Calculated properties

monoclinic Ta2PdAuAl2 (space group C2/m, no. 12) | HSE06 (remark: without LO-TO splitting) | highest phonon wavenumber at q = 0 (without LO–TO splitting) 482 1/cm
hexagonal Zr4AlAsN2 (space group P-6m2, no. 187) | PET-MAD-S 1.6 (machine-learned potential) (remark: without LO-TO splitting) | highest phonon wavenumber at q = 0 (without LO–TO splitting) 481 1/cm
monoclinic InGaSbAs (space group Pm, no. 6) | GGA-PBEsol (remark: without LO-TO splitting) | highest phonon wavenumber at q = 0 (without LO–TO splitting) 231 1/cm
tetragonal LaAuZnGa2 (space group I-4m2, no. 119) | AM05 (remark: without LO-TO splitting) | highest phonon wavenumber at q = 0 (without LO–TO splitting) 240 1/cm
VAu (space group P4/nmm) | N12 (remark: doubtful; without LO-TO splitting) | highest phonon wavenumber at q = 0 (without LO–TO splitting) 267 1/cm
monoclinic ScBiO3 (space group Cc, no. 9) | PET-OMAD-S (machine-learned potential) (remark: without LO-TO splitting) | highest phonon wavenumber at q = 0 (without LO–TO splitting) 646 1/cm
rock-salt MgSe (space group Fm-3m), -3% uniaxial strain along [111] | PET-OMat-S (machine-learned potential) (remark: without LO-TO splitting) | highest phonon wavenumber at q = 0 (without LO–TO splitting) 185 1/cm
orthorhombic CdHg4Se3Te2 (space group Imm2, no. 44), under biaxial strain of +1.6% in the (001) plane | Stillinger-Weber (force field) (remark: without LO-TO splitting) | highest phonon wavenumber at q = 0 (without LO–TO splitting) 228 1/cm
MgHgTe2 (space group P-4m2), -1% biaxial strain in the (001) plane | r²SCAN (remark: without LO-TO splitting) | highest phonon wavenumber at q = 0 (without LO–TO splitting) 255 1/cm
tetragonal Ni5Ag (space group P4/mmm, no. 123) | MACE-MPA-0 (machine-learned potential) (remark: without LO-TO splitting) | highest phonon wavenumber at q = 0 (without LO–TO splitting) 254 1/cm
tetragonal SrS2 (space group I4/mcm, no. 140), at 4.5 gigapascals | GGA-PBEsol (remark: without LO-TO splitting) | highest phonon wavenumber at q = 0 (without LO–TO splitting) 497 1/cm [experimental value: SrS2 (C2/c): highest zone-centre phonon = 474 cm⁻¹ (nanostructure, Raman)]
trigonal InGaAlN3 (space group P3m1, no. 156) | GGA-PBEsol (remark: without LO-TO splitting) | highest phonon wavenumber at q = 0 (without LO–TO splitting) 743 1/cm
orthorhombic Sc3Hf2AlRh6 (space group Immm, no. 71), under biaxial strain of -2.4% in the (010) plane | r²SCAN (remark: without LO-TO splitting) | highest phonon wavenumber at q = 0 (without LO–TO splitting) 283 1/cm
tetragonal Ti2TaNi (space group P4/mmm, no. 123), in the unit cell of Ti2MoNi | HSE06 (remark: without LO-TO splitting) | highest phonon wavenumber at q = 0 (without LO–TO splitting) 303 1/cm
tetragonal BaAuSn3 (space group I4mm, no. 107) | r²SCAN (remark: without LO-TO splitting) | highest phonon wavenumber at q = 0 (without LO–TO splitting) 161 1/cm
trigonal SrBeSbH (space group P3m1, no. 156), +3% strain along the [0001] axis, no transverse cell relaxation | HSE06 (remark: without LO-TO splitting) | highest phonon wavenumber at q = 0 (without LO–TO splitting) 1470 1/cm
tetragonal Sr4PtAu (space group P4/mmm, no. 123) | HSE06 (remark: without LO-TO splitting) | highest phonon wavenumber at q = 0 (without LO–TO splitting) 137 1/cm
monoclinic NaIn2GaBr4 (space group P2/m, no. 10), in the unit cell of NaIn2GaI4 | GGA-PBEsol (remark: without LO-TO splitting) | highest phonon wavenumber at q = 0 (without LO–TO splitting) 104 1/cm
TaW2Mo (space group Immm), at 8 GPa | PET-OMAD-S (machine-learned potential) (remark: without LO-TO splitting) | highest phonon wavenumber at q = 0 (without LO–TO splitting) 262 1/cm
tetragonal ZnSc2SnN4 (space group I-4, no. 82) | GGA-PBEsol (remark: without LO-TO splitting) | highest phonon wavenumber at q = 0 (without LO–TO splitting) 625 1/cm
tetragonal SrGa2Bi (space group P4/mmm, no. 123) | vdW-DF3-opt1 (remark: without LO-TO splitting) | highest phonon wavenumber at q = 0 (without LO–TO splitting) 150 1/cm
monoclinic La3YSc4S12 (space group Pm, no. 6) | r²SCAN (remark: without LO-TO splitting) | highest phonon wavenumber at q = 0 (without LO–TO splitting) 359 1/cm
B19 VPt (space group Pmma, no. 51), uniaxial strain ∥ [001]: +1.5% | GGA-PBEsol (remark: without LO-TO splitting) | highest phonon wavenumber at q = 0 (without LO–TO splitting) 253 1/cm
monoclinic Hg2Ge2P3Sb (space group C2, no. 5), in the unit cell of Cd2Ge2P3Sb | PET-OMat-S+D3(BJ) (machine-learned potential) (remark: without LO-TO splitting) | highest phonon wavenumber at q = 0 (without LO–TO splitting) 369 1/cm
orthorhombic WAl2 (space group Cmcm, no. 63), at 1.5 gigapascals | HSE06 (remark: without LO-TO splitting) | highest phonon wavenumber at q = 0 (without LO–TO splitting) 439 1/cm
MgZn7S5Se3 (space group P3m1) | r²SCAN (remark: without LO-TO splitting) | highest phonon wavenumber at q = 0 (without LO–TO splitting) 396 1/cm
monoclinic Mg8SeSTe6 (space group Pm, no. 6) | r²SCAN (remark: without LO-TO splitting) | highest phonon wavenumber at q = 0 (without LO–TO splitting) 313 1/cm
tetragonal Ba3Sc2S6 (space group I4/mmm, no. 139), in the unit cell of Ba3Lu2S6 | GGA-PBEsol (remark: without LO-TO splitting) | highest phonon wavenumber at q = 0 (without LO–TO splitting) 406 1/cm
tetragonal AgReO4 (space group I-4, no. 82) | MACE-MPA-0 (machine-learned potential) (remark: without LO-TO splitting) | highest phonon wavenumber at q = 0 (without LO–TO splitting) 916 1/cm [experimental value: AgReO4 (I41/a): highest zone-centre phonon = 943 cm⁻¹ (powder, Raman)]
rhombohedral ordered GeS0.75Te0.25 (space group R3m, no. 160) | PET-OMAD-S (machine-learned potential) (remark: without LO-TO splitting) | highest phonon wavenumber at q = 0 (without LO–TO splitting) 313 1/cm
orthorhombic GeS (space group Pnma), +3% shear strain between [010] and [100] | rVV10 (remark: without LO-TO splitting) | highest phonon wavenumber at q = 0 (without LO–TO splitting) 308 1/cm
V2In (space group I4/mmm) | HISS (remark: without LO-TO splitting) | highest phonon wavenumber at q = 0 (without LO–TO splitting) 331 1/cm